Calculated properties

niobium monoarsenide (NbAs) (I41md, #109) by DFT-PBE → single-crystal elastic constant C44 73.72 GPa, Hill-averaged Poisson ratio 0.282, polycrystalline longitudinal sound velocity 5.895 km s⁻¹, aggregate shear-wave velocity VS 3.248 km s⁻¹, elastic-constant Debye temperature TD 413.7 K; vs lab value: Debye temperature 450 K (Weyl semimetal phase, single crystal, calorimetric, thermal relaxation calorimetry)